| Crystal | Space group | experimental value | Functional | V/N [Å^3/atom] |
|---|---|---|---|---|
| nickel | Fm-3m, cubic | volume = 10.94 Å³/atom (293 K, diffraction) | LDA | 10.0 |